YVOSe$_2$ (C2/m), under an applied pressure of 10 GPa | MACE-MPA-0 (machine-learned potential) | volume 16.9 Å³/atom
MgZrCo (Cmcm), under an applied pressure of 9 GPa | r2SCAN+rVV10 | volume 16.6 Å³/atom
Mg$_2$YSi$_2$ (P4/mmm) | PET-OMAD-S (machine-learned potential) | volume 19.7 Å³/atom
LiMgInO$_3$ (Imm2) | DFT (PBEsol) | volume 10.2 Å³/atom
CrIr6Ti (P4/mmm, No. 123) | hybrid DFT (HSE06) | volume 13.9 Å³/atom
strontium selenate (I4$_1$/a), (001) in-plane biaxial strain of -0.75% | DFT-LDA | volume 13.1 Å³/atom [experiment: unstrained SrSeO4 (P21/c): volume 14.52 Å³/atom (diffraction)]
Ga$_3$PAs$_2$ (Imm2) | DFT-LDA | volume 21.1 Å³/atom
MgZn$_4$Se$_3$Te$_2$ (R3m) | DFT (r2SCAN) | volume 25.9 Å³/atom
In$_3$Ga$_3$As$_2$Sb$_4$ (P3m1) | r2SCANh+SOC | volume 29.6 Å³/atom
ScMoN$_3$ (Ama2), (100) in-plane biaxial strain of +4.5% | hybrid DFT (HSE06) | volume 13.7 Å³/atom
In$_3$AuBi$_4$ (I$\bar{4}$2m) | PET-OMAD-S (machine-learned potential) | volume 36.3 Å³/atom
Au$_3$AlGa$_2$O$_6$ (C2/m) | DFT-LDA | volume 11.4 Å³/atom